Simulation summary

When the (010) surface of orthorhombic ZnGeN2 (Pna21) (9.7 Å film) is calculated with DFT (PBEsol) (remark: doubtful: it includes the strain energy of another functional's geometry), the surface energy is 1.77 J/m2.
When a sheet of ε-InSe (P$\bar{6}$m2, #187) (number of layers: 1) is calculated with rSCAN, the electron affinity is 4.28 eV. When InSe (layered, R3m) is measured, the electron affinity is 4.45 eV (few layers).
We ran PBE+D4 on GaTeCl (Pnnm, #58) (remark: doubtful: it includes the strain energy of another functional's geometry) and found that its formation energy is -0.77 eV/atom.
When BiBr (C2/m, #12) is calculated with DFT (r2SCAN) (remark: doubtful: it includes the strain energy of another functional's geometry), the formation energy is -0.63 eV/atom.
When the (110) surface plane of CaF2-type CoSi$_{2}$ (5.7 Å thin film) is calculated with DFT (PBEsol) (remark: doubtful: it includes the strain energy of another functional's geometry), the surface energy is 1.95 J/m2.
We ran DFT (LDA) on the (11$\bar{2}$0) surface plane of ordered Hg$_{0.5}$Zn$_{0.5}$Se$_{0.5}$Te$_{0.5}$ (R3m, #160) (8.5 Å thin film) and found that its surface energy is 0.20 J/m2.
When the (010) surface plane of FeB-type TiSi (3.6 Å thin film) is calculated with DFT (LDA) (remark: doubtful: it includes the strain energy of another functional's geometry), the surface energy is 2.30 J/m2.
When the (11$\bar{2}$0) surface plane of Y$_{4}$AgHg$_{2}$In (R$\bar{3}$m, #166) (7.8 Å thin film) is calculated with DFT (PBEsol), the density of states within about 0.2 eV of the Fermi level is 1.056 states/eV per atom.
When the (100) surface plane of ordered TaAs$_{0.5}$P$_{0.5}$ (Imm2, #44) (10.1 Å thin film) is calculated with DFT (PBEsol), the mean distance to the nearest neighbour is 2.488 Å, the distance between the film's outermost nuclei is 8.778 Å and the shortest distance between two atoms is 2.358 Å.
When ordered AlP$_{0.6}$As$_{0.4}$ (R3m, #160) is calculated with PET-OMat-S+D3(BJ) (machine-learned potential), the bulk modulus is 82 GPa.
We ran DFT (PBEsol) on Li$_{3}$Al$_{2}$GaO$_{6}$ (C2/m, #12) and found that its volume is 8.3 Å³/atom.
When a neutral Ru-on-Si antisite in FeSi-type RuSi (P213) (32-atom cell, Si-rich) is calculated with DFT (PBEsol), the formation energy is 4.53 eV.
When Sb2SSeTe (R3m) is calculated with DFT (LDA), the volume is 26.5 Å³/atom.
When a sheet of P-AuBr (4L) is calculated with DFT (LDA), the ionization energy is 5.49 eV.
We ran DFT (LDA) on a sheet of 1T-HfS$_{2}$ (number of layers: 1) (remark: doubtful: it includes the strain energy of another functional's geometry) and found that its formation energy is -1.65 eV/atom.
When the (110) surface plane of GeSe$_{2}$ (I$\bar{4}$2d, #122) (12.8 Å thin film) is calculated with DFT (PBE), the mean distance to the nearest neighbour is 2.346 Å, the distance between the film's outermost nuclei is 12.94 Å and the shortest distance between two atoms is 2.178 Å.